DFT results

crystal & space group & case & observed & theory & remark & calculated band gap [eV] \\
\hline
Ga2TeSe & R3m & -3.6% biaxial strain in the (0001) plane & GaTe0.5Se0.5 (alloy, monoclinic, C2/m): band gap = 1.8 eV (nanostructure, photoluminescence) & HSE06@PBE & - & 1.24 \\
GeBi2Se2Te2 & - & ultrathin sheet & - & PW91 & - & 0.32 \\
In4AlGa3P6As2 & Pm & - & - & WC & doubtful: the gap is so narrow that the bands may be crossed or inverted & 0.09 \\
W4SeS7 & Cm & -3% biaxial strain in the (100) plane & - & PBE0@PBE & - & 2.24 \\
defect chalcopyrite cadmium gallium telluride & - & +1.5% uniaxial strain along [001], other dimensions held & - & HSE06@PBE & - & 1.62 \\
zinc blende aluminum phosphide & F-43m & +3% biaxial strain in the (111) plane & unstrained AlP (F-43m): band gap = 2.5 eV & HSE06@PBE & - & 2.11 \\
TaWS2Se2 & P3m1 & at 6 GPa & - & LDA & - & 0.00 \\
AlN (aluminum nitride) & F-43m & +0.75% biaxial strain in the (111) plane & unstrained AlN (zincblende, F-43m): band gap = 5.4 eV (298 K) & GW (G₀W₀@PBEsol) & - & 4.68 \\
C15 CaPd2 & Fd-3m & at 6 GPa & - & AM05 & - & 0.00 \\
MoCrSi2 & P21 & -2.4% biaxial strain in the (001) plane & - & GGA-PBEsol & - & 0.00 \\
YGaN2 & P3m1 & on the lattice of ScGaN2 & - & HSEsol & - & 2.45 \\
Li6S2HI & C2 & +1.5% biaxial strain in the (001) plane & - & HSE06@PBE & - & 4.05 \\
Li2NiHfS4 & P2/m & - & - & GGA-PBE & doubtful: the gap is so narrow that the bands may be crossed or inverted & 0.08 \\
cinnabar mercury telluride & - & - & HgTe (F-43m): band gap = 0.0 eV (300 K) & HSE06@PBE & - & 0.74 \\
MnPd2Ni & Pmm2 & +5.4% shear strain between [100] and [010] & - & GGA-PBEsol & - & 0.00 \\
RuPd2Co3Si3 & Amm2 & - & - & WC & - & 0.00 \\
Mn2GaAl2Ge & P4mm & - & - & LDA & - & 0.00 \\
Ga2SeS & - & ultrathin sheet & - & r2SCAN+D3(BJ) & - & 2.68 \\
Bi2Sb2Se3Te3 & Pm & -1.5% biaxial strain in the (001) plane, other dimensions held & - & HSE & - & 0.41 \\
ZnSiO3 (zinc metasilicate) & C2/m & at 6 GPa & - & HSE06@PBE & - & 4.64 \\
WS2 & P63/mmc & -1.5% biaxial strain in the (0001) plane & unstrained WS2 (P63/mmc): band gap = 1.35 eV (indirect) & LDA (VWN) & - & 0.83 \\
KLaSn2O6 & P4/mmm & - & - & GW (G₀W₀@PBE) & - & 2.34 \\
GeSe (germanium selenide) & - & ultrathin sheet, -2% biaxial strain in its plane & - & HSEsol & doubtful: the k-points may have missed a band edge, or a crossing of bands & 0.96 \\
Te (tellurium) & Pm-3m & started as Pmma & Te (P3121): band gap = 0.32 eV (298 K) & HSE & - & 0.00 \\